Formula, Space group, System, Method, Remark, Formation energy from the elements [eV/atom], experiment
Cd1 Ge1 I4, #6, "two-dimensional crystal, 1 layer thick", vdW-DF-C09, doubtful: it includes the strain energy of another functional's geometry, -0.80, -
wurtzite aluminium nitride, #186, -, PBEsol, doubtful: it includes the strain energy of another functional's geometry, -1.45, "formation enthalpy = -318 kJ/mol (hexagonal, 298.15 K)"
scandium orthoaluminate (ScAlO3), #161, -, PBEsol, -, -3.34, -
TaMoW2CN3, P3m1, -, PBE, -, -0.42, -
Co1 Ge1 Ni1 Si1, #31, -, PBE, doubtful: it includes the strain energy of another functional's geometry, -0.38, -
palladium diphosphide (PdP2), #15, -, PBEsol, doubtful: it includes the strain energy of another functional's geometry, -0.48, -
As1 Ge2 V1, #160, -, PET-OMAD-S (machine-learned potential), doubtful: it includes the strain energy of another functional's geometry, 0.09, -
spinel cadmium aluminum oxide, -, -, WC, doubtful: it includes the strain energy of another functional's geometry, -2.49, "formation enthalpy = -1917 kJ/mol (298 K, Kubaschewski's thermochemical tables)"
ordered Hf0.25Zr0.25Ti0.5Se2, #10, -, SevenNet-l3i5 (machine-learned potential), doubtful: it includes the strain energy of another functional's geometry, -1.19, -
ordered Rb0.5K0.5HInBP2O9, #1, -, PBEsol+D3(BJ), -, -2.19, -
ordered Cs0.5Rb0.5W2O6, #216, -, PBE, doubtful: it includes the strain energy of another functional's geometry, -2.15, -
Au1 Ni1 Sn1, #139, -, LDA, doubtful: it includes the strain energy of another functional's geometry, -0.07, -
Li1 S3 Te2 Y3, #189, -, LDA, -, -1.32, -
Ag1 Cu2 Sn1, #187, -, LDA, -, 0.21, -
Cd1 O6 Sn1 Ti1 Zn1, #146, -, PBEsol, -, -1.95, -
Mo7 Ti1, #65, -, PET-OMAD-S (machine-learned potential), -, -0.08, -
jadeite (NaAlSi2O6), C2/c, -, r²SCAN, doubtful: it includes the strain energy of another functional's geometry, -3.04, "formation enthalpy = -3029.9 kJ/mol (jadeite, 298 K, calorimetry)"
BaSrZr2O6, I-42m, -, PBE, doubtful: it includes the strain energy of another functional's geometry, -3.25, -
α-germanium monoselenide, #62, -, LDA, -, -0.23, "formation enthalpy = -50.3 kJ/mol (298.15 K, fluorine combustion calorimetry)"
NbWS2Se2, Cm, "sheet, 1 layer", rev-vdW-DF2, doubtful: it includes the strain energy of another functional's geometry, -0.81, -
Al5 Ga1 Se6, -, two-dimensional crystal, PBEsol, -, -0.65, -
tungsten digermanide (WGe2), #139, -, AM05, doubtful: it includes the strain energy of another functional's geometry, -0.03, -
Ir1 O4 Pt1, #47, -, MACE-MPA-0 (machine-learned potential), -, -0.78, -
wolframite-type scandium orthoniobate, -, -, MACE-MPA-0 (machine-learned potential), -, -3.19, -